First-principles data

Formula & Space group & System & Theory & Remark & Result & observed \\
\hline
TlHCl2 & P21/m & - & rVV10 & - & conduction-band effective mass 0.52 m₀ & - \\
Ta$_4$N$_5$ & I4/m, no. 87 & Ca$_\text{Ta}$, with 25% calcium & r2SCAN meta-GGA & - & cell parameter a 7.322 Å; c-axis length 4.286 Å; average distance from the dopant site to its 6 nearest neighbors 2.352 Å; volume change per atom 14.29 % & - \\
TaNb$_3$Mo & P$\bar{1}$, no. 2 & (010) surface, film thickness 10.3 Å & optB88-vdW & - & vacuum work function 3.93 eV & - \\
LaPd2GaGe & P4/nmm & - & PET-OMat-S (machine-learned potential) & - & E$_f$ -0.85 eV per atom & - \\
Cu$_6$BiO$_8$ & Fm$\bar{3}$m, no. 225 & C$_\text{i}$[0], 30-atom supercell, referenced to the pure elements & AM05 & doubtful: it includes the strain energy of another functional's geometry & formation enthalpy 1.26 eV & - \\
CsRhS$_2$ & C2/m, no. 12 & - & r2SCAN meta-GGA & doubtful & conduction-band effective mass 0.42 m₀ & - \\
alpha-Gd$_2$NCl$_3$ & - & - & DFT (PBEsol) & - & cell parameter a 12.96 Å; lattice constant b 6.642 Å; c-axis length 6.065 Å & a = 13.017 Å (Guinier X-ray powder diffraction, on the paper's own axes) \\
InGaS2 & C2/c & - & DFT (PBEsol) & - & bulk modulus K 23 GPa & - \\
MgBi2F12 & P-1 & sheet, 2 layers & HSE06+D3 & - & cleavage energy E$_{cl}$ 0.18 J/m² & - \\
Ba$_2$In$_4$GeSn$_3$ & P$\bar{4}$m2, no. 115 & Ge$_\text{In}$[0] (site 1 of 3), supercell size: 30 atoms & DFT (PBEsol) & - & density of electronic states g(E) within roughly 0.4 eV on either side of the Fermi level 0.390 states/eV per atom & - \\
Ge$_2$PtSe$_2$Te$_2$ & - & 2D sheet & vdW-DF3-opt1 & - & electron affinity χ 4.96 eV & - \\
In$_2$S$_3$ (indium sulphide) & R$\bar{3}$c, no. 167 & (11$\bar{2}$0) surface, film thickness 13.1 Å & HSE06 hybrid DFT & - & ionization potential 6.87 eV & - \\
CoPS (cobalt phosphosulphide) & Pmn2$_1$, no. 31 & V$_\text{P}$[0], supercell size: 24 atoms & HSE06 hybrid DFT & - & calculated widest band gap in the vicinity of the Fermi level 0.272 eV; calculated energy gap between occupied and unoccupied states 0.000 eV & undoped CoPS (pyrite-type derivative, tetragonal): band gap 0.4 eV (298 K) \\
Zr2O & P-3m1 & (11-20) surface, 4.9 Å film & DFT-LDA & - & vacuum work function 2.58 eV & - \\
Cd$_4$Zn$_4$Se$_7$Te & P3m1, no. 156 & Sb$_\text{Se}$ (site 7 of 7), with 14.3% antimony & DFT (PBEsol) & - & calculated energy gap between occupied and unoccupied states 0.000 eV & - \\
Cs3AlGa2Bi3H3 & R3 & - & HISS+SOC & - & atomic volume 29.9 Å3/atom & - \\
CsRb3Sc4S8 & R3m & - & r2SCAN meta-GGA & - & conduction-band effective mass 0.78 m₀ & - \\
TiAlCu3 & R3m & - & EAM (force field) & - & atomic volume 14.2 Å3/atom & - \\
Ca$_3$PtGa$_3$Sn$_2$ & P31m, no. 157 & Zn$_\text{Sn}$, 1 of 6 replaced & r2SCAN meta-GGA & - & density of electronic states g(E) within roughly 0.4 eV on either side of the Fermi level 0.367 states/eV per atom & - \\
RbMgIrCl$_6$ & P312, no. 149 & (11$\bar{2}$0) surface, film thickness 9.4 Å & DFT (PBEsol) & - & E$_{surf}$ 0.42 J/m² & - \\
Ba$_9$Ga$_4$ & I4/m, no. 87 & (110) surface, film thickness 9.4 Å & HSE06 hybrid DFT & - & vacuum work function 2.20 eV & - \\
Zr6PdTe2 & P31m & neutral Pd-on-Zr antisite (12-fold site), 27-atom cell & r2SCAN meta-GGA & - & mean radial displacement of the defect's first coordination shell (positive outward) -0.026 Å; maximum atomic displacement in the host lattice 0.088 Å & - \\
Zr$_5$Al$_3$N & P6$_3$/mcm, no. 193 & P$_\text{N}$, 1 of 4 replaced & DFT (PBEsol) & - & density of electronic states g(E) within roughly 0.4 eV on either side of the Fermi level 0.725 states/eV per atom & - \\
SnTiNb$_2$S$_8$ & Cm, no. 8 & 2D sheet, 1 ML & DFT-LDA & doubtful: it includes the strain energy of another functional's geometry & E$_f$ -1.08 eV per atom & - \\
TiSn$_3$S$_6$Se$_2$ & P3m1, no. 156 & V$_\text{S}$[0] (site 4 of 6), 36-atom supercell, referenced to the pure elements & rVV10 & - & formation enthalpy 1.32 eV & - \\
1T-TiS2 & P-3m1 & - & DFT (PBEsol) & - & calculated energy gap between occupied and unoccupied states 0.000 eV & - \\
ZrNbMn2 & Fm-3m & (110) surface, 4.4 Å film & MS-PBEl & - & net magnetization 0.96 Bohr magnetons per atom & - \\
V$_3$Mo$_3$Al & P$\bar{1}$, no. 2 & - & HSE06 hybrid DFT & doubtful: it includes the strain energy of another functional's geometry & E$_f$ -0.17 eV per atom & - \\
Bi$_2$CuO$_4$ (copper bismuthate) & I4/mmm, no. 139 & Al$_\text{Cu}$, 1 of 5 replaced & r2SCAN+D3(BJ)-ATM & - & density of electronic states g(E) within roughly 0.4 eV on either side of the Fermi level 0.089 states/eV per atom & - \\
ordered Sn$_{0.25}$Si$_{0.25}$Ge$_{0.5}$ & P$\bar{4}$m2, no. 115 & Bi$_\text{Ge}$ (next to 4 Si), 1 of 16 replaced & GAM & - & calculated energy gap between occupied and unoccupied states 0.000 eV & - \\
ZrIrAs & Imm2 & neutral As interstitial, 24-atom cell & r2SCAN meta-GGA & - & maximum atomic displacement in the host lattice 0.425 Å & - \\
Hf$_4$Zr$_3$C$_7$ & R$\bar{3}$m, no. 166 & V$_\text{C}$[0] (site 4 of 4), supercell size: 42 atoms & r2SCAN+SOC & - & density of electronic states g(E) within roughly 0.4 eV on either side of the Fermi level 0.138 states/eV per atom & - \\